Within GGA-PBE, a (10-10) film of Al (about 7 Å thick) is found to have a unit cell dimension a of 2.831 angstrom, a unit-cell edge length b of 4.791 angstrom, a mean nearest-neighbour (NN) spacing of 2.831 angstrom and a z$_{max}$ − z$_{min}$ of the atomic positions of 5.723 angstrom.
Bi$_{4}$Se$_{4}$I$_{3}$Br [Pm] was studied in r²SCAN, where its mean interatomic distance between iodine and its 2 nearest neighbouring atoms equals 3.229 angstrom and its mean interatomic distance between bromine and its 2 nearest neighbouring atoms equals 3.050 angstrom.
Within AM05, Hf$_{4}$NbN$_{5}$ [R-3m] (remark: doubtful: it includes the strain energy of another functional's geometry) is found to have a formation enthalpy of -1.73 eV per atom.
TiMo$_{2}$WGe$_{8}$ [Pm] was studied in PET-MAD-S 1.6 (machine-learned potential), where its volume per atom equals 15.8 Å^3/atom.
The (110) surface of InAlN2 [I-42d] (8.3 Å film) was studied in HSE06@PBE, where its electron affinity χ equals 4.09 eV.
rutile WO$_{2}$ was studied in GGA-PBEsol, where its volume per atom equals 11.0 Å^3/atom. In the lab, WO2 (P21/c) shows a volume of 11.09 Å³/atom (diffraction).
N on the O site (site 2 of 4) in HfZr$_{2}$TiO$_{8}$ [P2] (1-in-32 replacement) was studied in r²SCAN, where its ΔE$_{sub}$ equals 5.55 eV.
The (1 0 0) surface plane of Ag$_{2}$CuSn [P2$_{1}$/m] (slab thickness = 4.9 Å) was studied in MACE-MPA-0 (machine-learned potential), where its surface formation energy equals 0.60 J/m².
Within DFT-LDA, a neutral In vacancy defect in Sc$_{3}$InN$_{4}$ [I4/mmm] (32-atom host supercell, chemical potentials taken from the elemental phases) (remark: doubtful: it includes the strain energy of another functional's geometry) is found to have an E$_{form}$ of 4.96 eV.
Within GGA-PBEsol, the (1 0 0) surface plane of LiFeP [P4/nmm] (slab thickness = 3.7 Å) (remark: doubtful) is found to have a surface formation energy of 1.81 J/m².
Within SevenNet-0 (machine-learned potential), MgCdZn$_{4}$O$_{6}$ [Cm] is found to have a volume per atom of 13.1 Å^3/atom.
The (1 0 0) surface plane of Ca$_{2}$CuO$_{2}$Cl$_{2}$ [I4/mmm] (slab thickness = 7.6 Å) was studied in AM05 (remark: doubtful: it includes the strain energy of another functional's geometry), where its surface formation energy equals 0.75 J/m².
Within r²SCAN, the (10-10) surface plane of transjordanite (Ni$_{2}$P) (slab thickness = 20.1 Å) (remark: doubtful: it includes the strain energy of another functional's geometry) is found to have a surface formation energy of 1.31 J/m².
A neutral B interstitial in WMoN$_{2}$ [P6$_{3}$/mmc] (supercell of 32 atoms) was studied in GGA-PBEsol, where its maximum host-atom displacement equals 0.590 angstrom.
The (100) surface of HfO2 [Pca21] (7.8 Å film) was studied in r²SCAN (remark: doubtful: it includes the strain energy of another functional's geometry), where its surface formation energy equals 1.55 J/m².
Within GGA-PBE, a neutral Al vacancy defect in Zr$_{2}$Al [I4/mcm] (-0.8% biaxial strain in the (001) plane, 24-atom supercell) is found to have a mean density of states in a window of roughly ±0.4 eV centred on E$_{F}$ of 1.045 states/eV per atom.
A two-dimensional structure of WTe$_{2}$ (in-plane strain ε$_{xx}$ = ε$_{yy}$ = -0.75%) was studied in WC, where its electron affinity χ equals 3.44 eV.
Within r²SCAN, Sc substituting for Zr in ZrO2 [P42/nmc] (1 in 8) is found to have a unit cell dimension a of 3.619 angstrom, a c lattice constant of 5.176 angstrom, an average nearest-neighbor distance at the 4-coordinate dopant site of 2.097 angstrom and a change in average atomic volume of -0.065 %.
Within GGA-PBEsol, a neutral Ni antisite on the Al site in YNiAl [P-62m] (supercell of 27 atoms) is found to have a mean density of states in a window of roughly ±0.4 eV centred on E$_{F}$ of 0.734 states/eV per atom.
Within GGA-PBEsol, the (1 0 0) surface plane of Fe$_{2}$InSb [P2$_{1}$] (slab thickness = 10.0 Å) is found to have a mean density of states in a window of roughly ±0.2 eV centred on E$_{F}$ of 0.767 states/eV per atom, a spin polarisation near the Fermi level of -37.20 % and a maximum atom-resolved spin moment of 2.303 μB.
The (100) surface of CdZn2Te3 [I-4m2] (4.4 Å film) was studied in r²SCAN, where its surface formation energy equals 0.24 J/m².
Within PET-MAD-S 1.6+D3(BJ) (machine-learned potential), the (1 1 1) surface plane of antifluorite Li$_{2}$Te [Fm-3m] (slab thickness = 7.4 Å) is found to have a surface formation energy of 0.39 J/m².
Within GGA-PBEsol, MnFe2 [P-3m1] is found to have a mean density of states in a window of roughly ±0.2 eV centred on E$_{F}$ of 1.285 states/eV per atom, a mean carrier speed at the Fermi energy of 2.778 10⁵ m/s, a spin polarisation near the Fermi level of 46.30 % and a maximum atom-resolved spin moment of 1.969 μB.
Within GGA-PBEsol, rutile MoO$_{2}$ [P4$_{2}$/mnm] is found to have a volume per atom of 11.2 Å^3/atom. Experiment gives MoO2 (P42/mnm) a volume of 11.02 Å³/atom (diffraction).